Calculated properties

lead magnesium selenide (PbMgSe<sub>2</sub>) (space group P3m1, No. 156) by HSE06@PBE -> computed E<sub>g</sub> (direct) 2.173 eV
galena (PbS) (space group Fm-3m, No. 225), under uniaxial strain of -1.5% in the [001] direction by LDA (remark: without LO-TO splitting) -> maximum zone-center phonon frequency (no LO-TO splitting) 113 cm⁻¹; vs experiment: unstrained PbS (Fm-3m): highest zone-centre phonon = 65.04 cm⁻¹ (300 K, zone-centre TO phonon)
niobium telluride (NbTe<sub>2</sub>), two-dimensional (2D) nanosheet by PET-OMAD-S (machine-learned potential) (remark: without LO-TO splitting) -> maximum zone-center phonon frequency (no LO-TO splitting) 254 cm⁻¹
B1 LaSe by GGA-PBE -> density of states N(E) averaged over approximately E<sub>F</sub> ± 0.2 eV 0.633 states/eV per atom, average band velocity magnitude at E<sub>F</sub> 6.512 10⁵ m/s